DFT results

Cd$_2$SeTe (R$\bar{3}$m), +2.4% [0001] uniaxial strain / PBE / DOS within ~0.2 eV of E$_F$: 0.305 states/eV per atom / mean Fermi velocity ⟨v$_F$⟩: 4.675 10⁵ m/s / E$_{strain}$: 2.536 meV per atom / uniaxial tensile stress (negative in compression): 1.357 GPa
AuAgCd$_2$ (Fm$\bar{3}$m), at the lattice parameters of AuAgZn$_2$ / LAK / DOS within ~0.2 eV of E$_F$: 0.212 states/eV per atom / mean Fermi velocity ⟨v$_F$⟩: 15.92 10⁵ m/s
SbTe$_4$ (P4/mcc), +2.4% (001) biaxial strain / PBEsol (remark: doubtful) / DOS within ~0.2 eV of E$_F$: 0.494 states/eV per atom / E$_{strain}$: 13.09 meV per atom
SnGeSi (Imm2), +1.6% (100) biaxial strain / r2SCAN / DOS within ~0.2 eV of E$_F$: 0.069 states/eV per atom / E$_{strain}$: 5.603 meV per atom / mean in-plane stress (negative in compression): 2.193 GPa
Ta (Im$\bar{3}$m), +2% equibiaxial strain in (001), other strain components zero / PBEsol / DOS within ~0.2 eV of E$_F$: 1.361 states/eV per atom / mean Fermi velocity ⟨v$_F$⟩: 5.849 10⁵ m/s / E$_{strain}$: 18.41 meV per atom / mean in-plane stress (negative in compression): 8.313 GPa
VWN$_2$ (P$\bar{6}$m2) / LDA / DOS within ~0.2 eV of E$_F$: 0.469 states/eV per atom / mean Fermi velocity ⟨v$_F$⟩: 4.465 10⁵ m/s
Ta$_4$N$_5$ (I4/m) / r2SCAN / DOS within ~0.2 eV of E$_F$: 0.158 states/eV per atom
KMnP (P4/nmm), at a pressure of 8 GPa / PBE (remark: not the ground state) / DOS within ~0.2 eV of E$_F$: 0.488 states/eV per atom / spin polarization near the Fermi level: -24.62 % / largest atomic spin magnetic moment: 1.387 μB; vs measured: KMnP (P4/nmm) at ambient pressure: ordered moment = 3.96 μB (powder, for Mn, 12 K, neutron diffraction)
Cu, at a pressure of 3 GPa / LAK / DOS within ~0.2 eV of E$_F$: 0.287 states/eV per atom / mean Fermi velocity ⟨v$_F$⟩: 11.50 10⁵ m/s
CoHgAsBr (P3m1) / LDA (remark: doubtful) / DOS within ~0.2 eV of E$_F$: 0.394 states/eV per atom
W$_2$MoGe$_3$Si$_3$ (Cm) / PBEsol / DOS within ~0.2 eV of E$_F$: 0.150 states/eV per atom
Cu$_2$NiPbS$_4$ (I$\bar{4}$), +0.8% [001] uniaxial strain / LDA / DOS within ~0.2 eV of E$_F$: 0.682 states/eV per atom
VMnAs (P4/nmm), +2.25% equibiaxial strain in (100), other strain components zero / PBE / DOS within ~0.2 eV of E$_F$: 1.006 states/eV per atom / spin polarization near the Fermi level: 2.96 % / largest atomic spin magnetic moment: 2.938 μB
Sn$_3$SiGe$_2$ (Imm2), -1% (001) biaxial strain / PBE (remark: doubtful) / DOS within ~0.2 eV of E$_F$: 0.103 states/eV per atom
MoP$_2$ (C2/m), strained +3.38% in shear between [010] and [001] / LDA / DOS within ~0.2 eV of E$_F$: 0.244 states/eV per atom
Ni2GeSi (Pmn21), +2% biaxial strain in the (010) plane, other dimensions held / vdW-DF-C09 / DOS within ~0.2 eV of E$_F$: 0.314 states/eV per atom / E$_{strain}$: 11.21 meV per atom / mean in-plane stress (negative in compression): 6.489 GPa
Y3TiO6 (P-62m), +1.5% biaxial strain in the (0001) plane / r2SCAN / DOS within ~0.2 eV of E$_F$: 0.384 states/eV per atom / spin polarization near the Fermi level: 77.40 % / largest atomic spin magnetic moment: 0.661 μB / E$_{strain}$: 3.317 meV per atom / mean in-plane stress (negative in compression): 2.334 GPa
CoNi$_3$GeSi$_3$ (Pm), +1% (010) biaxial strain / PBEsol / DOS within ~0.2 eV of E$_F$: 0.293 states/eV per atom / E$_{strain}$: 0.645 meV per atom / mean in-plane stress (negative in compression): 0.789 GPa
MoAs$_2$ (C2/m) / PBEsol / DOS within ~0.2 eV of E$_F$: 0.345 states/eV per atom
NiFe (C2/m), -0.75% (100) biaxial strain / PBEsol / DOS within ~0.2 eV of E$_F$: 0.870 states/eV per atom / mean Fermi velocity ⟨v$_F$⟩: 3.028 10⁵ m/s / spin polarization near the Fermi level: -61.57 % / largest atomic spin magnetic moment: 2.645 μB; vs measured: unstrained Fe0.5Ni0.5 (alloy, Fm-3m): ordered moment = 2.6 μB (for Fe, neutron diffraction and magnetometry)
Ag2H2PCl (Amm2), at 3 GPa / LDA / DOS within ~0.2 eV of E$_F$: 0.068 states/eV per atom
Cu4AuAgSn4 (Pm), on the lattice of Pd4AuAgSn4 / LDA / DOS within ~0.2 eV of E$_F$: 0.359 states/eV per atom
Hf$_2$ZrCr$_2$N$_5$ (I4/mmm) / PBE / DOS within ~0.2 eV of E$_F$: 0.375 states/eV per atom / spin polarization near the Fermi level: 21.26 %
Mn2Sb (P4/nmm), spins alternating (100) planes / PBEsol / DOS within ~0.2 eV of E$_F$: 1.017 states/eV per atom / largest atomic spin magnetic moment: 2.104 μB / energy relative to the FM-initialized state: -74.96 meV per Mn atom; vs measured: Mn2Sb (P4/nmm): ordered moment = 3.9 μB (for Mn, site II, neutron diffraction)